According to GGA-PBEsol, monoclinic SnGeBi2Te5 in Cm (+2.4% uniaxial strain along [100]) (remark: doubtful: the gap is so narrow that the bands may be crossed or inverted) has a calculated lowest direct bandgap of 0.113 eV.

At the GGA-PBEsol level, tetragonal AlPO4 in I-4 (+2.4% uniaxial strain along [110], other dimensions held) shows a me* of 0.57 m₀.

According to PBE+U, Li3Cd2VO6 in C2/m has a V/N of 11.1 Å3/atom.

At the PBE+D3(BJ) level, rhombohedral As2STe2 in R3m shows a formation enthalpy of -0.04 eV/atom.

At the GGA-PBEsol level, tetragonal HfTiPb2O6 in I4mm (remark: without LO-TO splitting) shows a maximum zone-center phonon frequency (no LO-TO splitting) of 813 1/cm.

At the rVV10 level, cubic AlCu2Ni in F-43m (at 1.5 GPa) (remark: without LO-TO splitting) shows a maximum zone-center phonon frequency (no LO-TO splitting) of 302 1/cm.

According to GGA-PBE, an ultrathin sheet of V2S2SeTe has a net magnetization of 0.29 μ_B/atom.

At the GGA-PBEsol level, zinc-blende GaP in F-43m (remark: without LO-TO splitting) shows a maximum zone-center phonon frequency (no LO-TO splitting) of 355 1/cm. As measured, it has a highest zone-centre phonon of 364.2 cm⁻¹ (far-infrared ellipsometry).